tetragonal Zr₃GeO₈ (I4̄2m, #121) was studied in r²SCAN, where its volume equals 11 Å³/atom. When Zr3GeO8 (I-42m) is measured, the volume is 10.91 Å³/atom (diffraction).

Within GGA-PBEsol, triclinic Pd₄Te₃SeS₄ (P1, #1) is found to have a volume of 22 Å³/atom.

Within r²SCAN, WC-type molybdenum mononitride is found to have a volume of 10 Å³/atom. In experiments on MoN (P63mc), the volume is 10.01 Å³/atom (diffraction).

Within MACE-MPA-0 (machine-learned potential), tetragonal SrBaTi₂O₆ (P4/mmm, #123) is found to have a volume of 13 Å³/atom.

monoclinic Al₄Ga₈C₃ (C2, #5) was studied in SevenNet-l3i5 (machine-learned potential), where its volume equals 19 Å³/atom.

Li4TaNb3O12 (R3) was studied in r²SCAN, where its volume equals 11 Å³/atom.

rhombohedral Mg₂TiSnO₆ (R3, #146) was studied in MACE-MPA-0 (machine-learned potential), where its volume equals 11 Å³/atom.

Within LDA, tetragonal Ca₂ZnN₂ (I4/mmm, #139) is found to have a volume of 15 Å³/atom. In the lab, it shows a volume of 16.26 Å³/atom (diffraction).

rhombohedral lithium bismuthate (LiBiO₃) (R3̄, #148) was studied in rSCAN, where its volume equals 12 Å³/atom.

NbWMo (Fmm2) was studied in GGA-PBEsol, where its volume equals 16 Å³/atom.

Within LDA, monoclinic ordered Mg₀.₅Zn₀.₅O (Cm, #8) is found to have a volume of 12 Å³/atom.

In3Sn (Fm-3m) was studied in PBE+D3, where its volume equals 27 Å³/atom.

Within GGA-PBEsol, monoclinic PtNi₅ (C2/m, #12) is found to have a volume of 11 Å³/atom.

tetragonal SnPbO₂ (P4mm, #99) was studied in PBE+D3(BJ), where its volume equals 19 Å³/atom.

Pb3S2Se (P-3m1) was studied in PET-MAD-S 1.6 (machine-learned potential), where its volume equals 28 Å³/atom.

Within GGA-PBE, tetragonal SrNi₂Ge₂ (I4/mmm, #139) is found to have a volume of 18 Å³/atom.